First-principles data

- CdSnGe2O7 (C2), -2.4% biaxial strain in the (001) plane: LDA V/N 12 Å^3/atom
- galena (lead sulphide), at a pressure of 1.5 GPa: r2SCAN V/N 26 Å^3/atom [experimental value: PbS (Fm-3m) at ambient pressure: volume = 26.06 Å³/atom (250 K, diffraction)]
- 15R-ZnS (R3m): PET-OMat-S (machine-learned potential) V/N 20 Å^3/atom [experimental value: volume = 19.85 Å³/atom (15-layer polytype, diffraction)]
- Ba2 O6 Sn1 Ti1 (P4/mmm), at a pressure of 4 GPa: CHGNet 0.3.0+D3(BJ) (machine-learned potential) V/N 13 Å^3/atom